When orthorhombic BiSc7S5 (Cmcm) is calculated with r²SCAN+rVV10, the ΔHf is -1.80 eV/atom.

We ran HSEsol on triclinic ScIn3Al8Sb12 (P1) and found that its V/N is 30.4 A^3/atom.

We ran HSE06, as a correction to r²SCAN on the (001) surface of tetragonal ordered HfGe0.5Si0.5O4 (I-4) and found that its electron affinity (EA) from the HSE06 hybrid functional is 2.37 eV and its HSE06 depth of the valence band maximum below the vacuum level is 8.85 eV.

When the (110) surface of B2 HfRu (Pm-3m) is calculated with RPBE, the RPBE adsorption energy of H is -0.849 eV.

When the (105) surface of tetragonal BaLa4Ag5 (P4/mmm) is calculated with r²SCAN, the specific surface energy is 0.77 J m-2.

We ran r²SCAN0 on rhombohedral Pd8Pt7SnF48 (R-3) and found that its ΔHf is -1.76 eV/atom.

We ran r²SCAN+rVV10 on Tm3NiAl3Si2 (P-62m) and found that its B0 is 108 GPa.

When hexagonal ordered Sr0.5Ca0.5P (P-62m) is calculated with a fit to the RPA's screening (on r²SCAN's bands), the screening wavenumber is 1.21 Å⁻¹.

When tetragonal aluminum arsenate (I-4) is calculated with r²SCAN+rVV10, averaged at 300 K, the mean hole effective mass mh* is 13.99 mₑ.

Experiment gives ScPt (Pm-3m) a volume of 17.48 Å³/atom (diffraction). We ran r²SCAN on orthorhombic ScPt (Pnma) and found that its V/N is 18.5 A^3/atom.

We ran r²SCAN on monoclinic La5Mo2O12 (C2/m) (remark: the magnetic order is undecided) and found that its maximum local magnetic moment is 0.20 μB, its μ0M is 0.04 T and its lowest energy among non-FM spin configurations, referenced to FM is 0.0 meV per magnetic atom.

When monoclinic Ge2SiSe6 (C2/c) is calculated with r²SCAN, the ion-clamped dielectric constant (r²SCAN) is 7.27.

We ran r²SCAN on tetragonal Hf2TaRu5B2 (P4/mbm) and found that its density ρ is 12.95 g cm⁻³, its energy above the convex hull of competing phases is -68 meV/atom, its cohesive energy (E_coh) is 7.20 eV/atom and its N(EF) is 0.30 per eV per atom.

We ran r²SCAN+rVV10 on orthorhombic K2PdS2 (Immm) and found that its density ρ is 3.49 g cm⁻³, its energy above the convex hull of competing phases is -82 meV/atom and its cohesive energy (E_coh) is 3.57 eV/atom.

We ran r²SCAN, Reuss's bound at 300 K on tetragonal ZrTaN (P4/nmm) and found that its r2SCAN Reuss-averaged bulk modulus at 300 K is 217.0 GPa.

When the (0001) surface of rhombohedral Pt3Ag2 (R-3m) is calculated with RPBE, the RPBE adsorption energy of H is -0.38 eV.